DFT results

Within DFT-HSE06, Sc5Pt2Au3Sn3Bi2 in Imm2 is found to have a theoretical minimum direct energy gap of 0.55 eV, a density ρ of 9.71 g/cm3 and an energy relative to the most stable decomposition products of 0 meV per atom.
Sn23O44 in C2/m, no. 12 was studied in DFT-HSE06, where its theoretical minimum direct energy gap equals 2.30 eV.
LaSiO2N in P4/mmm was studied in DFT-HSE06, where its theoretical minimum direct energy gap equals 2.99 eV, its theoretical band gap in the presence of spin-orbit coupling equals 2.64 eV, its density ρ equals 6.90 g/cm3 and its energy relative to the most stable decomposition products equals 337 meV per atom.
Cs2WO3(TeO3) in P21/m, no. 11 was studied in DFT-HSE06, where its theoretical minimum direct energy gap equals 3.90 eV, its theoretical band gap in the presence of spin-orbit coupling equals 3.89 eV, its density ρ equals 4.85 g/cm3 and its energy relative to the most stable decomposition products equals 77 meV per atom.
Mg6NbO8 in Cmmm was studied in DFT-HSE06, where its theoretical minimum direct energy gap equals 1.43 eV.
Within DFT-HSE06, CsBi in P21/c, no. 14 is found to have a theoretical minimum direct energy gap of 0.71 eV.
LiBeAs in P4/nmm, no. 129 was studied in DFT-HSE06, where its theoretical minimum direct energy gap equals 1.92 eV.
Ti3O5 in C2/m, no. 12 was studied in r²SCAN+U, where its theoretical minimum direct energy gap equals 0.55 eV. Experimentally, it has a band gap of 0.3 eV (single crystal, 295 K, onset of optical conductivity from polarized reflectivity).